First-principles data

compound  symmetry  system  lab value  method  remark  result
wurtzite ZnTe  P63mc  -  ZnTe (P63mc): band gap = 2.3 eV (nanostructure, micro-photoluminescence of single nanowires at room temperature)  PBE0  -  calculated smallest direct gap 2.683 eV
CoPd2Si6  P-3m1  -  -  PET-OMat-S (machine-learned potential)  -  bulk modulus 134 GPa
vacancy-ordered double perovskite cesium chlorostannate  Fm3̄m  -3% biaxial strain in the (110) plane, other dimensions held  -  PBE  doubtful  hole mass (harmonic mean over directions) 1.917 m_e
TiTaO₄  P4̄m2  -  -  r²SCAN  -  density of states within about 0.2 eV of the Fermi level 0.349 states/eV per atom; spin polarisation near the Fermi level 79.17 %; largest spin moment on one atom 0.618 μB